Computed values

compound	symmetry	system	theory	remark	result	measured
KEuSi2O6	P4/mmm	-	r2SCAN meta-GGA	-	formation energy -2.73 eV/atom	-
TmScF6	P-6	-	HSE06 hybrid DFT	4f levels left out	computed least direct gap 8.97 eV	-
Sr4Zn3Ga5	P-6m2	-	r2SCAN meta-GGA	-	formation energy -0.45 eV/atom	-
CaBeO2	P3_121	-	r2SCAN meta-GGA	-	density 3.21 g/cm³; cohesive energy 5.96 eV/atom	-
Er3Pd2ZnAl3	P-62m	-	DFT (PBE)	4f moments left out	magnetic moment 0.00 μB/atom	-
NiPoF6	I4/m	-	r²SCAN+U	-	density 4.74 g/cm³	-
NiNb3Se6	P6_322	-	DFT (PBE)	-	largest atomic moment 0.81 μB; magnetisation 0.00 T; size of the spin polarisation at Fermi level 0.0 %; lead of parallel spins over the best other order -13 meV per magnetic atom	-
Li5Rh6B4	P4/mmm	-	r2SCAN meta-GGA	-	density 6.76 g/cm³; energy above competing phases -17 meV/atom; cohesive energy 4.86 eV/atom; states at Fermi level 0.16 per eV per atom	-
Co8H	Cmmm	-	r2SCAN meta-GGA	-	magnetic moment 1.62 μB/atom	-
Y2PS	R-3m	-	r2SCAN meta-GGA	-	magnetic moment 0.00 μB/atom	-
Sr2NiCoO6	C2/m	-	r2SCAN meta-GGA	-	magnetic moment 0.00 μB/atom	-
Na2MnO4	Cmcm	bands: r2scan	r2SCAN meta-GGA	-	width W of the frontier d bands 0.69 eV; strongest hopping in the frontier d bands 0.067 eV; spread of the frontier d orbitals' levels 0.08 eV	-
ArSi2O4	F-43m	-	r2SCAN meta-GGA	-	volume 14.8 Å³/atom	-
KLiCd3S4	R3m	-	HSEsol	-	computed least direct gap 2.36 eV; density 4.02 g/cm³; energy above competing phases 7 meV/atom	-
rocksalt tin selenide	-	-	r²SCAN+rVV10	-	volume 26.8 Å³/atom	volume 27.27 Å³/atom (diffraction)
CsSrScBr6	I-4	-	GW (G0W0 from r²SCAN)	-	computed band gap 6.05 eV	-
Ti6Nb7Mo3Cu2	P4mm	compare: mixture	DFT (PBEsol)	-	volume in PBEsol 15.99 Å³ per atom; formation energy in PBEsol -0.049 eV per atom	-
Cs3Bi2F9	R-3m	-	r²SCAN+rVV10	-	density 4.73 g/cm³; energy above competing phases 199 meV/atom; cohesive energy 3.75 eV/atom	-
Ba4Zr5O14	Cmmm	-	HSE06 hybrid DFT	-	computed least direct gap 4.79 eV	-
Tl2C6S	P-3m1	-	r²SCAN+rVV10	-	magnetic moment 0.00 μB/atom	-
Ba2YPaO6	Fm-3m	-	HSE06 hybrid DFT	-	formation energy -3.46 eV/atom	-
K3BiBr6	R3	-	a fit to the RPA's screening (on r²SCAN's bands)	-	inverse range of the screening 1.13 Å⁻¹	-
K2PtAs2	Cmcm	no spin	r2SCAN meta-GGA	-	computed least direct gap 0.43 eV	-
CsMnCl3	Pm-3m	-	PBEsol+DMFT at 600 K	-	magnetic ions' share of the states at the poorer edge of that gap 0.0 %	-
Fr2CsTe2	R-3m	-	r²SCAN+rVV10	-	density 5.35 g/cm³; energy above competing phases 39 meV/atom	-
K2FeVF6	I4/mmm	-	r²SCAN+U	-	largest atomic moment 3.44 μB; magnetisation 0.00 T; lead of parallel spins over the best other order -6 meV per magnetic atom	-
Ni2CrO5	I4_1/amd	-	r²SCAN+U	-	volume 11.6 Å³/atom	-
Cs3NaPd2H4	Cmcm	-	r2SCAN meta-GGA	-	density 4.41 g/cm³; energy above competing phases 29 meV/atom; cohesive energy 2.35 eV/atom	-
RbKPdI6	I-4	-	HSEsol	-	computed band gap 0.88 eV	-
SnRuTe	Pmn2_1	-	HSE06 hybrid DFT	-	computed band gap 0.76 eV	-
lanthanum iodide	R-3	-	r²SCAN+rVV10	-	volume 47.4 Å³/atom	-
La2NpO6	C2/m	-	r2SCAN meta-GGA	-	volume 14.4 Å³/atom	-